Simulation summary

Calculations on NbTaSc2O8 (space group P2, monoclinic) with DFT (PBEsol) yield a mass density of 5.883 g/cc, a mean distance to the closest neighbouring atom of 1.948 Å, a cell parameter a of 4.808 Å, a cell length b of 5.673 Å, a lattice parameter c of 5.090 Å and a conventional unit cell angle β of 91.30 °. With DFT (PBEsol), we obtain for cubic perovskite TiBaO3 a mass density of 6.179 g/cc, a mean distance to the closest neighbouring atom of 2.151 Å, a cell parameter a of 3.972 Å and a Ba–neighbour distance averaged over the 12 closest atoms of 2.809 Å. When TiBaO3 (Pm-3m) is measured, the density is 6.02 g/cm³ (cubic) and a = 4 Å (cubic perovskite). Calculations on KCs2TeH (space group P4/mmm, tetragonal) with DFT (PBEsol) yield a mass density of 3.983 g/cc, a mean distance to the closest neighbouring atom of 3.035 Å, a K–neighbour distance averaged over the 2 closest atoms of 2.728 Å and a Cs–neighbour distance averaged over the 2 closest atoms of 2.878 Å. With DFT (PBE), we obtain for Ru4Al3Ge (space group Im-3m) a mass density of 8.545 g/cc, a mean distance to the closest neighbouring atom of 2.601 Å, a cell parameter a of 6.007 Å, a Ge–neighbour distance averaged over the 8 closest atoms of 2.601 Å and an Al–neighbour distance averaged over the 8 closest atoms of 2.601 Å. With DFT (PBEsol), we obtain for Au2Ag7InSn2 (space group Amm2) a mass density of 11.19 g/cc, a mean distance to the closest neighbouring atom of 2.879 Å, a cell parameter a of 9.373 Å, a cell length b of 3.021 Å, a lattice parameter c of 15.74 Å and a Sn–neighbour distance averaged over the 12 closest atoms of 3.016 Å. Calculations on V2TiHfO8 (space group Immm, orthorhombic) with DFT (PBE) yield a mass density of 5.800 g/cc, a mean distance to the closest neighbouring atom of 1.961 Å, a cell parameter a of 6.014 Å, a cell length b of 6.555 Å, a lattice parameter c of 6.627 Å and a Ti–neighbour distance averaged over the 6 closest atoms of 1.983 Å. With DFT (PBE), we obtain for AlSc2InO6 (space group Cm, monoclinic) a mass density of 4.253 g/cc, a mean distance to the closest neighbouring atom of 1.930 Å, a cell parameter a of 13.11 Å, a cell length b of 3.240 Å, a lattice parameter c of 6.191 Å and a conventional unit cell angle β of 103.3 °. With DFT (PBEsol), we obtain for Zr3GeSi2N8 (space group Pm) a mass density of 4.491 g/cc, a mean distance to the closest neighbouring atom of 1.852 Å, a cell parameter a of 8.105 Å, a cell length b of 3.181 Å, a lattice parameter c of 8.269 Å and a conventional unit cell angle β of 116.8 °. With DFT (PBEsol), we obtain for Sb4Se2STe3 (space group C2/m, monoclinic) a mass density of 6.216 g/cc, a mean distance to the closest neighbouring atom of 2.874 Å, a cell parameter a of 19.37 Å, a cell length b of 4.124 Å, a lattice parameter c of 7.141 Å and a conventional unit cell angle β of 96.94 °. With DFT (PBEsol), we obtain for Sc3B5P8 (space group Pm, monoclinic) a mass density of 3.166 g/cc, a mean distance to the closest neighbouring atom of 2.047 Å, a cell parameter a of 5.399 Å, a cell length b of 3.218 Å, a lattice parameter c of 13.34 Å and a conventional unit cell angle β of 98.82 °. With r2SCAN meta-GGA, we obtain for SnSi2Ge5 (space group P-42m, tetragonal) a mass density of 4.774 g/cc, a mean distance to the closest neighbouring atom of 2.454 Å, a cell parameter a of 5.716 Å, a lattice parameter c of 5.728 Å, a Si–neighbour distance averaged over the 4 closest atoms of 2.430 Å and a Sn–neighbour distance averaged over the 4 closest atoms of 2.580 Å. With r2SCAN meta-GGA, we obtain for Pb3Ag (space group Fm-3m, cubic) a mass density of 10.88 g/cc, a mean distance to the closest neighbouring atom of 3.307 Å, a cell parameter a of 7.636 Å, a Pb–neighbour distance averaged over the 8 closest atoms of 3.307 Å and an Ag–neighbour distance averaged over the 8 closest atoms of 3.307 Å. With DFT (PBEsol), we obtain for Sn4Sr3BaO12 (space group Pmm2, orthorhombic) a mass density of 6.549 g/cc, a mean distance to the closest neighbouring atom of 2.157 Å, a cell parameter a of 5.755 Å, a cell length b of 8.104 Å, a lattice parameter c of 5.802 Å and a Sr–neighbour distance averaged over the 5 closest atoms of 2.601 Å. With DFT (PBEsol), we obtain for Ga3YO6 (space group R3, rhombohedral) a mass density of 6.127 g/cc, a mean distance to the closest neighbouring atom of 1.966 Å, a cell parameter a of 5.195 Å, a lattice parameter c of 13.71 Å, an Y–neighbour distance averaged over the 6 closest atoms of 2.273 Å and a Ga–neighbour distance averaged over the 6 closest atoms of 2.017 Å. With DFT (PBEsol), we obtain for Li3NaH4 (space group Pm-3m, cubic) a mass density of 1.036 g/cc, a mean distance to the closest neighbouring atom of 2.124 Å, a cell parameter a of 4.248 Å, a Li–neighbour distance averaged over the 6 closest atoms of 2.124 Å and a Na–neighbour distance averaged over the 6 closest atoms of 2.124 Å. Calculations on Mg2SiGeO6 (space group P1, triclinic) with DFT (PBEsol) yield a mass density of 4.031 g/cc, a mean distance to the closest neighbouring atom of 1.802 Å and a Si–neighbour distance averaged over the 6 closest atoms of 1.851 Å. Calculations on NaY2CuS4 (space group Cmcm) with DFT (PBEsol) yield a mass density of 3.900 g/cc, a mean distance to the closest neighbouring atom of 2.530 Å, a cell parameter a of 3.854 Å, a cell length b of 12.88 Å, a lattice parameter c of 13.47 Å and a Na–neighbour distance averaged over the 6 closest atoms of 2.997 Å. With DFT (PBE), we obtain for ZnTlY3AsP3 (space group R3m, rhombohedral) a mass density of 4.224 g/cc, a mean distance to the closest neighbouring atom of 2.650 Å, a cell parameter a of 9.303 Å, a lattice parameter c of 11.09 Å, a P–neighbour distance averaged over the 4 closest atoms of 2.659 Å and an As–neighbour distance averaged over the 4 closest atoms of 2.760 Å. With DFT (PBEsol), we obtain for Co3Ni3Sn4Te2S2 (space group Cm) a mass density of 8.162 g/cc, a mean distance to the closest neighbouring atom of 2.345 Å, a cell parameter a of 9.767 Å, a cell length b of 5.378 Å, a lattice parameter c of 9.370 Å and a conventional unit cell angle β of 108.5 °. Calculations on MnCdO2 (space group Cm, monoclinic) with DFT (PBE) yield a mass density of 5.450 g/cc, a mean distance to the closest neighbouring atom of 2.081 Å, a cell parameter a of 12.81 Å, a cell length b of 3.517 Å, a lattice parameter c of 8.353 Å and a conventional unit cell angle β of 104.5 °. With DFT (PBEsol), we obtain for Ti4LiNaO8 (space group F-43m, cubic) a mass density of 3.782 g/cc, a mean distance to the closest neighbouring atom of 2.006 Å, a cell parameter a of 8.498 Å, a Li–neighbour distance averaged over the 4 closest atoms of 2.038 Å and a Na–neighbour distance averaged over the 4 closest atoms of 2.103 Å. With r2SCAN meta-GGA, we obtain for Na2PdF4 (space group P21/c) a mass density of 3.974 g/cc, a mean distance to the closest neighbouring atom of 2.059 Å, a cell parameter a of 3.358 Å, a cell length b of 9.152 Å, a lattice parameter c of 6.736 Å and a conventional unit cell angle β of 112.8 °. Experiment gives Na2PdF4 (P21/c) a = 3.409, b = 5.611, c = 9.992 Å (single crystal, single-crystal structure determination, on the paper's own axes). Calculations on Sn12Si7Ge (space group Pm, monoclinic) with r2SCAN meta-GGA yield a mass density of 4.876 g/cc, a mean distance to the closest neighbouring atom of 2.577 Å, a cell parameter a of 7.482 Å, a cell length b of 4.362 Å, a lattice parameter c of 17.84 Å and a conventional unit cell angle β of 97.81 °. Calculations on WMoZrN3 (space group Cmc2_1, orthorhombic) with r2SCAN meta-GGA yield a mass density of 10.59 g/cc, a mean distance to the closest neighbouring atom of 2.182 Å, a cell parameter a of 2.958 Å, a cell length b of 15.06 Å, a lattice parameter c of 5.817 Å and a Mo–neighbour distance averaged over the 6 closest atoms of 2.224 Å.